Simulation summary

Crystal & Symmetry & Case & Method & Remark & Result & measured \\
\hline
FeCo2Si & Fm-3m & -0.5% biaxial strain in the (001) plane & PBEsol & - & density ρ 7.791 g cm⁻³; mean NN distance 2.408 Å; shortest Si–neighbor distance in the first coordination shell 2.408 Å; longest Si–neighbour distance in the first coordination sphere 2.408 Å; ε$_{zz}$ (z normal to the (001) plane) 0.789 % & - \\
Ti$_3$NbSi$_2$Ge$_2$ & Pmmm, no. 47 & - & r2SCAN & - & density of states N(E) averaged over approximately E$_F$ ± 0.2 eV 0.530 states/eV per atom & - \\
Pt$_3$Zn$_3$Ga$_2$ & Pmm2, no. 25 & - & PET-OMAD-S (machine-learned potential) & - & volume per atom 14.4 Å^3/atom & - \\
B-Nb2O5 & C2/c & -0.5% uniaxial strain along [100] & PBE & - & electron effective mass m* 1.20 mₑ & Nb2O5 (α): electron mass = 4 m_e (oxygen-deficient, n-type, Seebeck effect) \\
Ba$_2$TiSnO$_6$ & Pmm2, no. 25 & under uniaxial strain of +0.8% in the [001] direction & rigid-ion Morse (force field) & doubtful & volume per atom 13.5 Å^3/atom & - \\
BaPbZr$_2$O$_6$ & P4/mmm, no. 123 & under uniaxial strain of -0.8% in the [001] direction & PBEsol & doubtful & hole conductivity effective mass (directional harmonic mean) 1.496 mₑ & - \\
ordered Hf$_{0.5}$Zr$_{0.5}$O$_2$ & Pban, no. 50 & - & LDA & - & calculated VBM–CBM gap 4.18 eV & - \\
Y$_2$HfTiO$_7$ & Cm, no. 8 & - & r2SCAN & - & volume per atom 12.6 Å^3/atom & - \\
Na3Hg & Fm-3m & at 4.5 GPa & PBEsol & - & density of states N(E) averaged over approximately E$_F$ ± 0.2 eV 0.387 states/eV per atom; average Fermi velocity 8.320 10⁵ m/s & - \\
Mn2RuCoGe2 & P-6m2 & - & AM05 & - & E$_f$ -0.16 eV per atom & - \\
rock-salt zirconium nitride & Fm$\bar{3}$m, no. 225 & under biaxial strain of -1.5% in the (001) plane & r2SCAN & - & volume per atom 11.8 Å^3/atom & unstrained ZrN (Fm-3m): volume = 11.99 Å³/atom (diffraction) \\
Pb$_6$C$_5$ & C2/m, no. 12 & - & vdW-DF-cx & doubtful: it includes the strain energy of another functional's geometry & E$_f$ 1.53 eV per atom & - \\
ordered Ta$_{0.5}$Nb$_{0.5}$P & Imm2, no. 44 & - & revPBE & - & min. optical phonon freq. at Γ (imag. as negative) 152.7 cm-1 & - \\
Sn2GeSiO8 & I-4 & +1.5% biaxial strain in the (100) plane & PBEsol+D3 & doubtful & hole conductivity effective mass (directional harmonic mean) 0.762 mₑ & - \\
ZrHf$_2$O$_6$ & C222, no. 21 & - & MACE-MPA-0 (machine-learned potential) & - & min. optical phonon freq. at Γ (imag. as negative) -35.05 cm-1 & - \\
InAl$_5$N$_6$ & P3m1, no. 156 & under an applied pressure of 15 GPa & PBEsol & - & ΔV/V$_0$ -6.749 % & - \\
ordered Zr$_{0.25}$Ti$_{0.75}$O$_2$ & C222, no. 21 & under biaxial strain of +2.4% in the (010) plane & r2SCAN & doubtful & hole conductivity effective mass (directional harmonic mean) 2.089 mₑ & - \\
CdMnSe$_2$ & Pm, no. 6 & - & r2SCAN & - & shortest Cd–neighbor distance in the first coordination shell 2.639 Å; longest Cd–neighbour distance in the first coordination sphere 2.659 Å & - \\
Cu4SnSiO8 & P2/m & - & PBE & - & E$_f$ -1.02 eV per atom & - \\
GeSi$_2$ & P3m1, no. 156 & using the SnSi$_2$ cell parameters & r2SCAN & - & bulk elastic modulus 37 GPa & - \\
SrMnO3 & C2221 & - & PBEsol & not the ground state & longest O–neighbour distance in the first coordination sphere 1.952 Å & - \\
BaSn$_3$O$_4$ & - & nanosheet & rVV10 & doubtful & E$_{vac}$ − E$_{CBM}$ 3.67 eV & - \\
La$_2$GaAlO$_6$ & P4/mmm, no. 123 & - & PET-OMat-S (machine-learned potential) & - & bulk elastic modulus 183 GPa & - \\
CdHgZn2S4 & P3m1 & +2% biaxial strain in the (10-10) plane & LDA & - & volume per atom 21.9 Å^3/atom & - \\